DFT results

Formula; Symmetry; Case; observed; Functional; Remark; Result
TlPbCsCl6; P312; -1% equibiaxial strain in (11-20); -; r2SCAN+SOC; -; calculated smallest direct gap 2.539 eV
CsAuF6; R-3; -1% biaxial strain in the (10-10) plane; -; DFT (PBEsol); -; calculated band gap 2.4 eV
SrCs2I3Cl; Immm; -; -; r2SCAN+D4; without LO-TO splitting; highest zone-center phonon frequency 252 cm⁻¹
Cd3MgS4; R3m; -3% equibiaxial strain in (10-10); -; hybrid DFT (HSE06); -; "lattice constant c 39.16 Å; density 4.226 g/cm³; mean distance to the nearest neighbour 2.485 Å; shortest distance from Mg to its first shell of neighbours 2.415 Å; longest distance from Mg to its first shell of neighbours 2.488 Å; strain normal to the (10-10) plane 3.195 %"
ScGd3O; Pm-3m; P = 3 GPa; -; SevenNet-0 (machine-learned potential); not the ground state; lowest optical phonon at the zone centre (negative if imaginary) -129.0 cm⁻¹
TaHfGe4; C2/m; -; -; hybrid DFT (HSE06); -; formation energy -0.2 eV per atom
SnGaZn2Sr; Imm2; -; -; optB88-vdW; -; formation energy -0.3 eV per atom
ZrSiO4; I-4m2; -; ZrSiO4 (I41/amd): volume 10.90 Å³/atom (diffraction); DFT (PBEsol); -; volume 23 Å³ per atom
ScMgSi2; P4/mmm; -; -; AM05; without LO-TO splitting; highest zone-center phonon frequency 336 cm⁻¹
Al3MoHf2; R-3m; -; -; PET-OMat-S (machine-learned potential); without LO-TO splitting; highest zone-center phonon frequency 468 cm⁻¹
AgF2H; P63/mmc; +4.5% shear strain between [1-100] and [0001]; -; r2SCAN+D3(BJ); -; "energy relative to the unstrained cell 0.099 meV/atom; shear stress 0.056 GPa"
GaCs2Cl5; I4mm; -; -; DFT (PBEsol); -; "shear modulus (Hill average) 4.91 GPa; Young's modulus (Hill average) 12.81 GPa; elastic constant C11 16.14 GPa; elastic constant C12 6.88 GPa; elastic constant C13 8.98 GPa"